{"formula": "Li3EuBi2S6", "sg": "No. 12", "xc": "DFT (PBEsol)", "formation energy per atom [eV per atom]": -1.1}
{"formula": "ErHBr2", "sg": "No. 194", "xc": "HSE06+D3(BJ)", "V/N [Å³/atom]": 21}
{"formula": "TiW2Pt2Al3", "sg": "No. 99", "xc": "MACE-MPA-0 (machine-learned potential)", "lowest zone-center optical phonon frequency (negative if imaginary) [cm-1]": 54.66}
{"formula": "CdSnZn2Te4", "sg": "No. 82", "xc": "hybrid DFT (HSE06)", "V/N [Å³/atom]": 34}
{"formula": "RbAg3Te2", "sg": "No. 164", "case": "+1.6% (0001) biaxial strain", "xc": "DFT (r2SCAN)", "unit cell dimension a [Å]": 6.010, "cell parameter along the c axis [Å]": 7.061, "mass density [g/cm³]": 4.994, "average nearest-neighbor distance [Å]": 2.861, "shortest center-to-vertex distance in the Rb coordination polyhedron [Å]": 3.777, "d_max from Rb to its first coordination shell [Å]": 3.777}
{"formula": "MgCd2Se3", "sg": "No. 186", "xc": "DFT (r2SCAN)", "formation energy per atom [eV per atom]": -1.0}
{"formula": "Fe6In5Pb", "sg": "No. 71", "xc": "HISS", "remark": "doubtful: it includes the strain energy of another functional's geometry", "mixing energy relative to FeIn and FePb in the P6/mmm structure [meV per atom]": -13.33}
{"formula": "MgHgGe2As4", "sg": "No. 82", "case": "-1.2% strain applied along the [001] axis", "xc": "DFT (r2SCAN)", "V/N [Å³/atom]": 25}
{"formula": "PdPtH6", "sg": "No. 148", "case": "+0.8% (10-10) biaxial strain", "xc": "hybrid DFT (HSE06)", "calculated energy band gap [eV]": 0.0}
{"formula": "Al2Sn4O11", "sg": "No. 2", "xc": "optB88-vdW", "remark": "doubtful", "direction-averaged hole mass mh (harmonic mean) [m0]": 5.001}
{"formula": "La6WO12", "sg": "No. 148", "xc": "r2SCAN+rVV10", "V/N [Å³/atom]": 16}
{"formula": "Ba2Sb2Se5", "sg": "No. 14", "xc": "DFT (r2SCAN)", "average first-shell bond length around the Se site [Å]": 2.679}
{"formula": "SrAlSi", "sg": "No. 129", "xc": "PET-OMat-S (machine-learned potential)", "remark": "doubtful: it relaxed to a cell whose proportions differ from the given one's by over 8%", "V/N [Å³/atom]": 24}
{"formula": "Hf2SnSSe5", "sg": "No. 8", "case": "+1% strain applied along the [010] axis", "xc": "r2SCAN+D3(BJ)", "E_strain [meV per atom]": 0.825, "uniaxial tensile stress (negative in compression) [GPa]": 1.031}
{"formula": "TiAuAl", "sg": "F-43m", "case": "on the lattice of HfAuAl", "xc": "DD-r2SCANH", "calculated energy band gap [eV]": 0.9}
{"formula": "Cr2InGaO8", "sg": "No. 44", "case": "at the lattice parameters of Mo2InGaO8", "xc": "DFT (PBEsol)", "DOS near EF (about ±0.4 eV) [states/eV per atom]": 0.395, "spin polarization P close to the Fermi level [%]": 93.41, "maximum local spin moment [μ_B]": 1.313}
{"formula": "Sc6TaVO2", "sg": "No. 225", "xc": "HSE12s", "DOS near EF (about ±0.2 eV) [states/eV per atom]": 0.648, "spin polarization P close to the Fermi level [%]": -33.49, "maximum local spin moment [μ_B]": 3.137}
{"formula": "NiCN2", "sg": "No. 166", "xc": "DFT (PBEsol)", "V/N [Å³/atom]": 9, "experiment": "NiCN2 (P63/mmc): volume 9.98 Å³/atom (293 K, diffraction)"}
{"formula": "Ba2SrP2O6", "sg": "No. 12", "case": "at the lattice parameters of Ba2SrB2O6", "xc": "DFT (r2SCAN)", "remark": "without LO-TO splitting", "top zone-centre optical mode [cm-1]": 982}
{"formula": "Cd2Zn3Se3Te2", "sg": "R3m", "case": "+1% biaxial strain in the (11-20) plane, other dimensions held", "xc": "DFT (PBEsol)", "lowest zone-center optical phonon frequency (negative if imaginary) [cm-1]": 25.87}
{"formula": "AgCd2InSe4", "sg": "No. 121", "xc": "DFT (r2SCAN)", "effective mass of electrons [m0]": 0.08}
{"formula": "NbTaAl", "sg": "No. 74", "xc": "DFT (PBEsol)", "incompressibility [GPa]": 171}
{"formula": "CdAlPSe", "sg": "No. 160", "xc": "BEEF-vdW", "V/N [Å³/atom]": 25}
{"formula": "PbZn3Se3Te", "sg": "Pmm2", "xc": "r2SCAN+rVV10", "remark": "doubtful: it includes the strain energy of another functional's geometry", "formation energy per atom [eV per atom]": -0.6}